First-principles data

PBEsol+SOC gives UCo5Si3 (P4/mmm) (+2.25% biaxial strain in the (001) plane, other dimensions held) (remark: doubtful: a control may not isolate what it is meant to, or may not be quite as described) a net magnetization of 0.61 μB per atom.
GGA-PBEsol gives trigonal PdNi2 intermetallic (P-3m1, no. 164) (+1.5% equibiaxial strain in (0001)) (remark: doubtful) a D(E) averaged from about 0.2 eV below to about 0.2 eV above EF of 1.682 states/eV per atom and an energy relative to the unstrained structure of 6.208 meV atom⁻¹.
Experimentally, unstrained TiNBr (Pmmn) has a volume of 18.26 Å³/atom (diffraction). LDA gives rhombohedral titanium nitride bromide (R-3m, no. 166) (+0.75% equibiaxial strain in (0001)) a volume of 15.6 Å³/atom.
r²SCAN predicts that monoclinic Au3Cu7 intermetallic (C2/m, no. 12) has a volume of 13.4 Å³/atom.
HSE gives orthorhombic tritantalum pentanitride (Cmcm, no. 63) (applied [001]–[010] shear of +4.5%) a calculated minimum direct band gap of 2.428 eV.
GGA-PBEsol gives orthorhombic CdCa2PSb (Cmc21, no. 36) (uniaxial strain ε = -0.5% along [100]) (remark: doubtful) a conduction-band effective mass of 0.28 m0.
r²SCAN gives cubic indium manganese nickel selenide InMn4NiSe8 (F-43m, no. 216) (remark: doubtful) a D(E) averaged from about 0.4 eV below to about 0.4 eV above EF of 0.380 states/eV per atom, a spin polarization near EF of 96.71 %, a Hill-averaged shear modulus GH of 20.98 GPa, a Hill-averaged Young's modulus of 56.92 GPa, an elastic stiffness c11 of 81.85 GPa and an elastic stiffness c12 of 58.23 GPa.
r²SCAN gives HfAl3C3Si (R3m) a formation energy per atom of -0.12 eV/atom.
PBEsol+DMFT predicts that orthorhombic Co2RuGeSi2 (Amm2, no. 38) (+2% uniaxial deformation along [001], cell otherwise fixed) has a largest lasting magnetic moment of any d shell in the paramagnetic regime of 0.335 Bohr magnetons, an instantaneous d-shell moment (maximum over sites) of 1.404 Bohr magnetons and a quasiparticle mass renormalisation of 1.468.
rVV10 gives tetradymite-type Bi2Te2Se (uniaxial strain ε = +1.5% along [1-100]) an energy relative to the unstrained structure of 1.169 meV atom⁻¹ and a σ (uniaxial, tension positive) of 0.730 GPa.
r²SCAN predicts that rhombohedral Ir2Co5 intermetallic (R-3m, no. 166) has a net magnetization of 1.52 μB per atom.
LDA predicts that ScAlBr6 (Fm-3m) (remark: doubtful) has a hole effective mass mh* harmonically averaged over directions of 1.019 m0.
SevenNet-0 (machine-learned potential) predicts that Co4PtCu (Pmm2) (remark: without LO-TO splitting) has a highest phonon wavenumber at q = 0 (without LO–TO splitting) of 228 cm-1.
GGA-PBEsol gives tetragonal CoPtPdCu intermetallic (P4mm, no. 99) (120° magnetic spiral) a D(E) averaged from about 0.4 eV below to about 0.4 eV above EF of 1.225 states/eV per atom and a largest local magnetic moment (spin contribution) of 1.749 Bohr magnetons.
MS-B86bl gives tetragonal WPd2Pt intermetallic (I4/mmm, no. 139) (+1.5% equibiaxial strain in (001)) a D(E) averaged from about 0.2 eV below to about 0.2 eV above EF of 0.615 states/eV per atom and a mean Fermi speed of 4.414 10⁵ m/s.
r²SCAN predicts that cubic YCoZn4 intermetallic (F-43m, no. 216) (at 2.5 GPa) has a unit cell dimension a of 7.094 Å, a calculated density of 7.616 g/cm³, an average distance from each atom to its closest neighbor of 2.634 Å, a shortest Co–X distance (X in the first shell) of 2.938 Å, a distance from Co to its farthest first-shell neighbor of 3.072 Å and a ΔV/V0 of -2.156 %.
HSE predicts that Sn2HfO4 (P42/mbc) has an elastic stiffness c33 of 181.7 GPa, an elastic stiffness c44 of 25.91 GPa and a Poisson's ratio (Voigt–Reuss–Hill average) of 0.341.
r²SCAN predicts that orthorhombic lanthanum copper silver silicide LaCuAg3Si2 (Amm2, no. 38) has a formation energy per atom of -0.31 eV/atom.
SevenNet-l3i5 (machine-learned potential) gives BaSrIn4O8 (Pm) (at 4 GPa) a volume of 15.3 Å³/atom.
HSE gives CsAgO (I4/mmm) (on the lattice of CsAuO) an average distance from each atom to its closest neighbor of 2.365 Å and an average Ag-site bond length (2 nearest neighbors) of 2.053 Å.
GGA-PBEsol gives NiSeO (P213) a reflectance at 589 nm of 44.62 %, a n(589 nm) of 3.041, a k at 589 nm of 2.374, a n(193 nm) of 1.747 and a k at 193 nm of 0.992.
Experiment gives CoSi2 (Fm-3m) a formation enthalpy of -24.6 kcal/mol, or -0.356 eV/atom (298 K). LDA predicts that tetragonal cobalt disilicide (I4/mcm, no. 140) (remark: doubtful: it includes the strain energy of another functional's geometry) has a formation energy per atom of -0.48 eV/atom.
GLLB-SC gives TiRuAl2 (F-43m) (+0.75% biaxial strain in the (111) plane) (remark: doubtful) a conduction-band effective mass of 0.48 m0.
B1WC predicts that C2H5O3Re (P21/c) (at 6 GPa) has a calculated VBM–CBM gap of 4.57 eV.